formula & symmetry & case & theory & remark & result & measured \\
\hline
rhombohedral Os2LiK2O6 & R-3, #148 & - & LDA & - & maximum site-projected spin moment 0.349 μ_B & - \\
orthorhombic CrFeAg2F7 & Imma, #74 & - & PBE+U & - & maximum site-projected spin moment 3.790 μ_B & - \\
Ruddlesden–Popper Mn2Ca3O7 & Cmc21, #36 & +3% uniaxial strain along [001] & r²SCAN & - & maximum site-projected spin moment 2.781 μ_B; strain-induced change in total energy 5.332 meV/atom; stress along the uniaxial loading direction (positive for tension) 5.279 GPa & - \\
CaCr4S8 & R-3m & spins ferromagnetic & PBE & - & maximum site-projected spin moment 2.689 μ_B & - \\
monoclinic Ni5Pt2Fe3 & C2/m, #12 & +3% biaxial strain in the (001) plane & PBE & - & maximum site-projected spin moment 2.880 μ_B; ⟨σ_∥⟩ (tension positive) 5.379 GPa & - \\
monoclinic Mn3Na2O4 & C2/c, #15 & - & r²SCAN & - & maximum site-projected spin moment 4.400 μ_B & - \\
Cr2AlF9 & Cmcm & - & PBE+U & - & maximum site-projected spin moment 2.890 μ_B & - \\
monoclinic TlMnOF3 & P21, #4 & - & r²SCAN & - & maximum site-projected spin moment 4.110 μ_B & - \\
tetragonal LiPrOS & P4/nmm, #129 & - & PBEsol & - & maximum site-projected spin moment 1.871 μ_B & - \\
cubic gadolinium hexaboride & Pm-3m, #221 & - & PBE & - & maximum site-projected spin moment 6.998 μ_B & ordered moment = 6.9 μB (for Gd, by neutron diffraction) \\
Mg4V2O7 & Cmce & - & PBE+U & - & maximum site-projected spin moment 1.840 μ_B & - \\
rhombohedral RuNaO2 & R-3m, #166 & -3% uniaxial strain along [0001] & PBE & - & maximum site-projected spin moment 0.819 μ_B; strain-induced change in total energy 3.743 meV/atom; stress along the uniaxial loading direction (positive for tension) -3.094 GPa & - \\
tetragonal chromium niobate & I-4m2, #119 & +1% biaxial strain in the (110) plane, other dimensions held & r²SCAN & - & maximum site-projected spin moment 2.864 μ_B; strain-induced change in total energy 2.485 meV/atom; ⟨σ_∥⟩ (tension positive) 3.732 GPa & - \\
tetragonal Ir5VSc2C2 & P4/mbm, #127 & - & PBE & - & maximum site-projected spin moment 0.000 μ_B & - \\
cubic AuNiCs2F6 & Fm-3m, #225 & - & BLYP & - & maximum site-projected spin moment 1.113 μ_B & - \\
hexagonal Gd2SSe2 & P-6m2, #187 & - & PBE & - & maximum site-projected spin moment 6.771 μ_B & - \\
NiFeAlO4 & Imma & - & PBE+U & - & maximum site-projected spin moment 4.290 μ_B & - \\
cubic manganese dioxide & Fd-3m, #227 & - & PBE & doubtful & maximum site-projected spin moment 2.508 μ_B & MnO2 (rutile, P42/mnm): ordered moment = 2.34 μB (for Mn, neutron scattering) \\
trigonal Mn3CdSe4 & P3m1, #156 & +1.6% biaxial strain in the (0001) plane & optB86b-vdW+U & - & maximum site-projected spin moment 4.603 μ_B & - \\
NiCrO4 & Cmcm & -1% uniaxial strain along [100] & PBE & - & maximum site-projected spin moment 1.483 μ_B & - \\
Gd4NiGa12 & Im-3m & - & PBE+U & - & maximum site-projected spin moment 6.930 μ_B & - \\
SrCo2Ge2O8 & P1 & - & r²SCAN & - & maximum site-projected spin moment 3.000 μ_B & - \\
hexagonal YGdN2 & P-6m2, #187 & at 5 GPa & AM05+U & - & maximum site-projected spin moment 6.874 μ_B & - \\
monoclinic PtVS2Se2 & C2/m, #12 & - & HSEsol & - & maximum site-projected spin moment 1.615 μ_B & - \\
orthorhombic Sn6Cu6V & Cmmm, #65 & - & PBE & - & maximum site-projected spin moment 2.400 μ_B & - \\
monoclinic CrNaOF3 & P21, #4 & - & PBE+U & - & maximum site-projected spin moment 2.340 μ_B & - \\
orthorhombic Mn4Se3Te & Pmm2, #25 & -2.4% uniaxial strain along [100] & PBE & - & maximum site-projected spin moment 3.914 μ_B; strain-induced change in total energy 2.948 meV/atom; stress along the uniaxial loading direction (positive for tension) -1.807 GPa & - \\
tetragonal RuTiPb2O6 & I4/m, #87 & -0.8% uniaxial strain along [001] & HSE06 & - & maximum site-projected spin moment 1.150 μ_B & - \\
Mo3ReS5Se3 & P3m1 & +1.6% biaxial strain in the (0001) plane, other dimensions held & LAK & - & maximum site-projected spin moment 1.007 μ_B & - \\
ScLaBiFeO6 & R3 & +1.5% uniaxial strain along [0001] & PBE+U & not the ground state & maximum site-projected spin moment 4.343 μ_B & - \\
GdAl3C3 & P63/mmc & - & PBE+U & - & maximum site-projected spin moment 6.880 μ_B & - \\
orthorhombic MnSnBO4 & Pnma, #62 & - & r²SCAN & - & maximum site-projected spin moment 3.770 μ_B & - \\